{"compound": "W4Mo", "space_group": "C2/m", "system": "(100) surface, 19.3 Å film", "method": "EAM (force field)", "specific surface energy [J/m²]": 3.10}
{"compound": "Cu₃Sc(1 0 0) surface", "space_group": "I4/mmm", "system": "3.9 Å slab", "method": "LDA", "remark": "doubtful: it includes the strain energy of another functional's geometry", "specific surface energy [J/m²]": 1.62}
{"compound": "HfTiCN", "space_group": "R3m", "method": "PBE", "formation energy per atom [eV atom⁻¹]": -1.32}
{"compound": "ordered BiSbS₀.₅TeSe₁.₅", "space_group": "Cm", "method": "rVV10", "remark": "doubtful: it includes the strain energy of another functional's geometry", "formation energy per atom [eV atom⁻¹]": -0.27}
{"compound": "hexagonal SnPt", "system": "Au dopant on a Pt site, site fraction 1/16", "method": "SevenNet-0 (machine-learned potential)", "substitution energy [eV]": 0.87}
{"compound": "AlRh", "system": "(110)-oriented film, thickness ≈ 8 Å, Zr substituted for the outermost Al", "method": "r²SCAN", "D(E) averaged from about 0.2 eV below to about 0.2 eV above EF [states/eV per atom]": 0.574}
{"compound": "GeSn₂S₃Se₃", "space_group": "Cm", "system": "2D form, layer number N = 1", "method": "PBE0@PBE", "calculated lowest direct band-gap energy E_dir [eV]": 1.999}
{"compound": "Mo", "space_group": "Im-3m", "system": "Ni substitutional, site fraction 1/32", "method": "r²SCAN", "D(E) averaged from about 0.4 eV below to about 0.4 eV above EF [states/eV per atom]": 0.661}
{"compound": "ordered ScAl₀.₅In₀.₅O₃", "space_group": "R3", "method": "PBE", "B0 [GPa]": 176}
{"compound": "AlNbN₂(11-20) surface", "space_group": "P-3m1", "system": "5.8 Å slab", "method": "PBEsol", "work function φ [eV]": 3.53}
{"compound": "C54 TiSi₂", "system": "Ga dopant on a Si site, 6.25% Ga doping", "method": "PBE", "unit-cell edge length a [angstrom]": 4.824, "unit-cell parameter b [angstrom]": 8.292, "cell length c [angstrom]": 8.595, "avg. dopant–NN distance (10 neighbors) [angstrom]": 2.713, "change in average atomic volume [%]": 1.114}
{"compound": "3C-Ag", "method": "PBE+SOC", "remark": "doubtful", "D(E) averaged from about 0.4 eV below to about 0.4 eV above EF [states/eV per atom]": 0.275}
{"compound": "SiGe", "space_group": "Cm", "system": "neutral Si vacancy (next to 2 Ge and 2 Si), 36-atom cell, Ge-rich", "method": "r²SCAN", "remark": "doubtful: it includes the strain energy of another functional's geometry", "formation enthalpy [eV]": 3.50}
{"compound": "hexagonal NiS(10-10) surface", "system": "11.8 Å slab", "method": "LDA", "work function φ [eV]": 5.56}
{"compound": "ordered W₀.₅Mo₀.₅S₂", "space_group": "P-6m2", "system": "As dopant on a S site (next to 3 W), site fraction 1/16", "method": "GFN1-xTB (tight binding)", "calculated largest spacing between adjacent energy levels near the Fermi level [eV]": 0.449, "calculated electronic gap between occupied and empty levels [eV]": 0.000, "measured": "undoped W0.5Mo0.5S2 (alloy, P63/mmc): band gap 1.4 eV (photoluminescence at ambient conditions)"}
{"compound": "ordered In₀.₅Al₀.₅P₀.₅Sb₀.₅", "space_group": "P3m1", "system": "Sn dopant on an In site, site fraction 1/9", "method": "PBE", "remark": "doubtful", "D(E) averaged from about 0.4 eV below to about 0.4 eV above EF [states/eV per atom]": 0.166}
{"compound": "Ge₂Al₂S₅", "space_group": "P-3m1", "method": "vdW-DF-C09", "formation energy per atom [eV atom⁻¹]": -0.89}
{"compound": "Al₅GaAs₆", "space_group": "Pmm2", "system": "Si dopant on an As site (site 2 of 4), site fraction 1/12", "method": "PBEsol", "unit-cell edge length a [angstrom]": 4.003, "unit-cell parameter b [angstrom]": 12.02, "cell length c [angstrom]": 5.732, "avg. dopant–NN distance (4 neighbors) [angstrom]": 2.428, "change in average atomic volume [%]": 0.057}
{"compound": "GeSiCSn", "space_group": "P6₃mc", "system": "In dopant on a Ge site, site fraction 1/8", "method": "r²SCAN", "unit-cell edge length a [angstrom]": 3.722, "cell length c [angstrom]": 12.51, "avg. dopant–NN distance (4 neighbors) [angstrom]": 2.528, "change in average atomic volume [%]": 1.580}
{"compound": "AuBiTe4", "space_group": "P2/m", "system": "(100) surface, 11.7 Å film", "method": "PET-MAD-S 1.6 (machine-learned potential)", "specific surface energy [J/m²]": 0.19}
{"compound": "ordered Ta₀.₂₅Nb₀.₇₅P", "space_group": "C2", "method": "LDA", "remark": "doubtful", "calculated electronic gap between occupied and empty levels [eV]": 0.112}
{"compound": "ordered Hf₀.₅Zr₀.₅O₂", "space_group": "Pmn2₁", "system": "neutral Zr-on-Hf antisite, 24-site supercell", "method": "r²SCAN", "mean outward displacement of first-shell atoms from the defect site [angstrom]": 0.019, "largest displacement magnitude among host-lattice atoms [angstrom]": 0.022}
{"compound": "ZrHf₂S₆", "space_group": "R-3", "method": "HSE06@PBE", "calculated band gap [eV]": 1.72}
{"compound": "PdPtTe₄", "space_group": "P2₁/c", "system": "neutral Pd-on-Pt antisite, 24-atom simulation cell, with respect to the elemental phases", "method": "PET-MAD-S 1.6 (machine-learned potential)", "formation enthalpy [eV]": -0.16}
{"compound": "WNbO₄(1 0 0) surface", "space_group": "I-4m2", "system": "6.0 Å slab", "method": "RPBE", "work function φ [eV]": 3.90}
{"compound": "PdTiGe", "space_group": "P-62m", "method": "SevenNet-0 (machine-learned potential)", "average volume per atom [Å³/atom]": 16.0, "measured": "volume 15.52 Å³/atom (293 K, diffraction)"}
{"compound": "MoTi", "system": "(010)-oriented film, thickness ≈ 9 Å, indexed as {110} in the underlying cubic cell, Cu substituted for the outermost Ti", "method": "PBEsol", "work function φ [eV]": 4.35}
{"compound": "TiHf₂SiO₈", "space_group": "Pm", "method": "PBEsol", "mass per unit volume [g cm⁻³]": 7.181, "⟨dNN⟩ [angstrom]": 1.825, "unit-cell edge length a [angstrom]": 5.384, "unit-cell parameter b [angstrom]": 3.575, "cell length c [angstrom]": 6.866, "cell angle beta (conventional cell) [°]": 101.0}
{"compound": "AuInSn", "space_group": "I4mm", "method": "PBE", "formation energy per atom [eV atom⁻¹]": -0.07}
{"compound": "Hf3Ge2", "space_group": "P4/mbm", "system": "neutral Ge vacancy, 40-atom cell", "method": "PBEsol", "D(E) averaged from about 0.4 eV below to about 0.4 eV above EF [states/eV per atom]": 0.687}
{"compound": "Si₂GeC", "space_group": "P-4m2", "method": "revPBE", "remark": "doubtful: the cell and its end members may not have kept one structure", "mixing energy relative to SiGe and SiC in the F-43m structure [meV/atom]": 437.8}
{"compound": "inverse spinel Cd2SnO4", "space_group": "Imma", "system": "P substituting for O (next to 3 Cd and 1 Sn), 1 in 16", "method": "PBE", "remark": "doubtful", "M_tot per cell [Bohr magnetons]": 0.222, "highest spin moment of any atom [Bohr magnetons]": 0.068}